When Li3NaB4C4 [P-6m2] is calculated with PET-OMAD-S (machine-learned potential), the volume is 8.1 A^3/atom.

We ran r2SCAN meta-GGA on PdBaGeSi2 [I4mm] and found that its volume is 20.6 A^3/atom.

When CuCa3N2O [P4/mmm] is calculated with r2SCAN meta-GGA, the volume is 14.9 A^3/atom.

When AgSrBaSb [F-43m] is calculated with PET-OMat-S+D3(BJ) (machine-learned potential), the volume is 32.7 A^3/atom.

When Na4LiI5 [Immm] is calculated with PET-OMat-S (machine-learned potential), the volume is 33.4 A^3/atom.

When CoNb5 [Cmmm] is calculated with r2SCAN meta-GGA, the volume is 16.6 A^3/atom.

When tantalum(V) oxide (Ta2O5) [C2/m] is calculated with AM05 (remark: doubtful: it relaxed to a cell whose proportions differ from the given one's by over 8%), the volume is 17.0 A^3/atom. As measured, Ta2O5 (Pmmm) has a volume of 12.73 Å³/atom (diffraction).

When PbAgCuTe3 [P1] is calculated with r2SCAN meta-GGA, the volume is 32.1 A^3/atom.

We ran DFT (PBEsol) on CoW5Ta6 [Immm] and found that its volume is 16.1 A^3/atom.

We ran HSE06 hybrid DFT on tetragonal perovskite strontium zirconium oxide and found that its volume is 13.9 A^3/atom. Experiment gives SrZrO3 (Pnma) a volume of 13.79 Å³/atom (diffraction).

When Ag2KPSe4 [I-42m] is calculated with HSE06 hybrid DFT, the volume is 26.7 A^3/atom.

We ran SevenNet-0 (machine-learned potential) on NbCoGe [F-43m] and found that its volume is 16.0 A^3/atom.

When BaSeAsPO8 [Cm] is calculated with BLYP+D3, the volume is 15.0 A^3/atom.

When GaAg2Sr2 [C2/c] is calculated with DFT (PBEsol), the volume is 25.6 A^3/atom.

We ran PET-OMat-S (machine-learned potential) on ZnIr2Hf [Fm-3m] and found that its volume is 15.7 A^3/atom.

When aluminum (Al) [R-3m] is calculated with PET-OMat-S (machine-learned potential), the volume is 16.5 A^3/atom. In the lab, Al (Fm-3m) shows a volume of 16.41 Å³/atom (diffraction).

We ran HSE06 hybrid DFT on NiCoTiZrGe2 [Pm] and found that its volume is 14.5 A^3/atom.

When Ga8Cd2P8SeS [Pm] is calculated with r2SCAN meta-GGA, the volume is 21.4 A^3/atom.

When GaCu2LaGe [P4/nmm] is calculated with DFT (PBEsol), the volume is 17.6 A^3/atom.

We ran PET-OMAD-S (machine-learned potential) on Ba4Pd2Au [R-3m] and found that its volume is 32.5 A^3/atom.

We ran r2SCAN meta-GGA on Zn3CdTe4 [R3m] and found that its volume is 30.2 A^3/atom.

We ran DFT (PBEsol) on Pt3RhCoLa [Imma] (remark: not the ground state) and found that its volume is 17.1 A^3/atom.

When SnCs2BrClI2 [C2/m] is calculated with HSE06 hybrid DFT, the volume is 45.7 A^3/atom.

When orthorhombic AGS is calculated with r2SCAN meta-GGA, the volume is 21.6 A^3/atom. Experiment gives AgGaS2 (I-42d) a volume of 21.30 Å³/atom (diffraction).